Calculated properties

Crystal  Space group  Theory  Result  experiment
ordered SrSn$_{2}$Te$_{2.5}$S$_{0.5}$  C2/m, No. 12  SOGGA  m$_{e}$* 0.15 m₀  -
LaTiPt$_{2}$Al  I$\bar{4}$m2, No. 119  MACE-MPA-0 (machine-learned potential)  atomic volume 20.3 Å³ per atom  -
CsRbKSb  F$\bar{4}$3m, No. 216  PBEsol  length of lattice vector a 8.645 Å; density 3.899 g/cc; ⟨d$_{NN}$⟩ 3.743 Å  -
Sr$_{2}$Au$_{2}$CoO$_{2}$S$_{2}$  I4/mmm, No. 139  optB88-vdW  magnetic moment 0.24 μ_B/atom  -
Cs2PbSe2O8  R-3m  r2SCAN-L  calculated E$_{g}$ (direct) 3.992 eV  -
ordered K$_{0.5}$Na$_{0.5}$InSi  P4mm, No. 99  HSE06  atomic volume 26.8 Å³ per atom  -
ScNaF$_{4}$  P4/mmm, No. 123  rev-vdW-DF2  atomic volume 11.8 Å³ per atom  ScNaF4 (P31): volume = 12.50 Å³/atom (293 K, diffraction)
HfNbSi$_{2}$O$_{7}$  C2, No. 5  PBEsol  enthalpy of formation -2.66 eV atom⁻¹  -